Formula	Symmetry	System	measured	Functional	Remark	Calculated band gap [eV]
CaNb2O6	C2/m	on the lattice of CaV2O6	-	HSE06 hybrid DFT	-	5.50
Ca3CdF8	Pm-3m	-	-	HSE06 hybrid DFT	-	7.26
orthorhombic GaAl₂N₃	Imm2	+0.75% uniaxial strain along [001]	GaAl2N3 (alloy, P63mc): band gap 4.87 eV (film, optical transmittance and reflectance)	DD-r2SCANH	-	5.24
stannite Cu₂HgGeS₄	-	-	Cu2HgGeS4 (high-temperature orthorhombic, Pmn21): band gap 1.6 eV	HSE12s	-	1.44
β-Sn	-	-2.4% uniaxial strain along [100]	unstrained Sn (I41/amd): band gap 0 eV (a metal, no gap)	HSE12s	-	0.00
CrAu2	P63/mmc	-	-	HSE06 hybrid DFT	not the ground state	0.00
Al3NAs2	I-4m2	+4.5% biaxial strain in the (001) plane, other dimensions held	-	revM11	-	5.75
tetragonal AuAlSe₂	P4₂/m	-	-	HSE06 hybrid DFT	-	3.67
rock-salt SrSe	Fm-3m	-	band gap 3.81 eV (NaCl structure, 2 K, indirect, X-Gamma)	AM05	-	2.14
monoclinic CuAl₇	C2/m	-	-	HSE06 hybrid DFT	-	0.00
SnHfO3	R3c	on the lattice of ZnHfO3	-	HSE06 hybrid DFT	-	2.78
orthorhombic SrAuZn	Imma	on the lattice of SrRhZn	-	HISS+SOC	-	0.00
CaZrN2	R-3m	+1% biaxial strain in the (0001) plane, other dimensions held	-	GLLB-SC	-	2.01
tetragonal MgCdSi₂P₄	I4̄	-1.2% biaxial strain in the (001) plane	-	HSE06 hybrid DFT	-	2.23
tetragonal PdIn₂	P4/mmm	-	-	r2SCAN-L	-	0.00
Ge2N2S	I4/mmm	-	-	r2SCAN+SOC	-	0.00